Compound & Space group & System & Functional & Remark & Result & experimental value \\
\hline
cubic BAs(110) surface & F$\bar{4}$3m, #216 & 8.5 Å film & HSE03 & - & valence band maximum below the vacuum level 5.57 eV & - \\
Sr$_{2}$CuO$_{4}$ (strontium copper oxide) & I4/mmm, #139 & (001) slab, 6.0 Å film & DFT (PBE) & doubtful: it includes the strain energy of another functional's geometry & E$_{surf}$ 0.44 J m⁻² & - \\
TlCl (thallium chloride) & Fm$\bar{3}$m, #225 & (001) slab, 16.3 Å film & DFT (PBEsol) & - & calculated bandgap energy 2.53 eV & bulk TlCl (Pm-3m): band gap 3.2 eV (single crystal, luminescence excitation spectra) \\
FeSi-type OsSi(001) surface & - & 7.2 Å film & r2SCAN meta-GGA & - & E$_{surf}$ 2.77 J m⁻² & - \\